[DFT-PBEsol] MgZnO2 in Pmm2, P-4m2 order: volume = 11.8 Å³/atom
[DFT-PBEsol] BaPbZr2O6 in P4/mmm, No. 123, uniaxial strain ε = -1.5% along [110]: volume = 14.4 Å³/atom
[DFT-PBEsol] Hf2Pd in I4/mmm, No. 139: volume = 18.8 Å³/atom [observed: volume = 19.48 Å³/atom (diffraction)]
[DFT-PBEsol] TiSiO4 in F-43m, No. 216, initially F-43m: volume = 20.6 Å³/atom